Simulation summary

We ran DFT-r2SCAN on Ge and found that its G-modulus is 55 GPa and its Young's modulus is 132 GPa. In experiments on it, the shear modulus is 52 GPa (diamond cubic, 300 K, square root of c44(c11-c12)/2 from single-crystal constants) and the Young's modulus is 138 GPa.
When YPt2In (Fm-3m) is calculated with r²SCAN+rVV10, the G-modulus is 24.8 GPa and the Young's modulus is 70.3 GPa.
We ran DFT-r2SCAN on ZnIn2GeN4 (I-42m) and found that its G-modulus is 72 GPa and its Young's modulus is 187 GPa.
We ran r²SCAN+U on Cu2CoTeO6 (I2_12_12_1) and found that its G-modulus is 63 GPa and its Young's modulus is 167 GPa.
We ran DFT-r2SCAN on TaFe (R-3m) and found that its G-modulus is 99 GPa and its Young's modulus is 253 GPa. As measured, Ta0.5Fe0.5 (alloy, R-3m) has a Young's modulus of 271 GPa (nanoindentation).
When AgHg2AlSe4 (I-42m) is calculated with r²SCAN+rVV10, the G-modulus is 14 GPa and the Young's modulus is 39 GPa.
We ran DFT-r2SCAN on ThMnSi2 (Cmcm) and found that its G-modulus is 73 GPa and its Young's modulus is 177 GPa.
When Rb2In2As2O (P6_3/mmc) is calculated with r²SCAN+rVV10, the G-modulus is 21 GPa and the Young's modulus is 53 GPa.
When CoNi (Fd-3m) is calculated with DFT-r2SCAN, the G-modulus is 84 GPa and the Young's modulus is 223 GPa. In the lab, CoNi (fcc, Fm-3m) shows a shear modulus of 69.6 GPa and a Young's modulus of 183.4 GPa (tensile test).
When scheelite SrWO4 (I41/a) is calculated with DFT-r2SCAN, the G-modulus is 36 GPa and the Young's modulus is 92 GPa.
We ran DFT-r2SCAN on Y12Co6Ga (Im-3) and found that its G-modulus is 31 GPa and its Young's modulus is 78 GPa.
When V2GaN MAX phase is calculated with DFT-PBEsol, the G-modulus is 113 GPa and the Young's modulus is 283 GPa.